Calculations on Cu2SbTe (P-6m2) with r2SCAN yield an atomic volume of 20 Å³ per atom.
With r2SCAN, we obtain for Na2In2IrO6 (C2/m, monoclinic) an atomic volume of 13 Å³ per atom.
With r2SCAN, we obtain for AuCm3O6 (P-1, triclinic) an atomic volume of 15 Å³ per atom.
With r2SCAN, we obtain for Sr2Mg3Ga2 (C2/m, monoclinic) an atomic volume of 27 Å³ per atom.
Calculations on RbU2O6 (Imma, orthorhombic) with r2SCAN+U yield an atomic volume of 20 Å³ per atom.
Calculations on Ra3SrCa2Mo2O12 (P-4m2, tetragonal) with r2SCAN yield an atomic volume of 15 Å³ per atom.
With r2SCAN, we obtain for Sr4ThN4 (C2/m) an atomic volume of 21 Å³ per atom.
Calculations on RaCa2As2 (P-3m1, trigonal) with r2SCAN+rVV10 yield an atomic volume of 34 Å³ per atom.
Calculations on Ca2CuBe2P3 (P63/mmc) with r2SCAN yield an atomic volume of 17 Å³ per atom.
With r2SCAN, we obtain for Sr3Zn2In4 (C2/m, monoclinic) an atomic volume of 29 Å³ per atom.
Calculations on Zr2MnIr3Si4 (P-4m2, tetragonal) with r2SCAN yield an atomic volume of 16 Å³ per atom.
With r2SCAN+rVV10, we obtain for C26H26Br2CuN6O2S2 (P-1, triclinic) an atomic volume of 10 Å³ per atom.
Calculations on La2Pt3AgGe4 (P-4m2, tetragonal) with r2SCAN yield an atomic volume of 20 Å³ per atom.
Calculations on LaBiS3 (P21/c, monoclinic) with r2SCAN+rVV10 yield an atomic volume of 26 Å³ per atom.
With r2SCAN, we obtain for CeMn4Al8 (I4/mmm) an atomic volume of 16 Å³ per atom.
Calculations on ErMnGe (Pnma) with r2SCAN yield an atomic volume of 19 Å³ per atom. In the lab, it shows a volume of 19.19 Å³/atom (diffraction).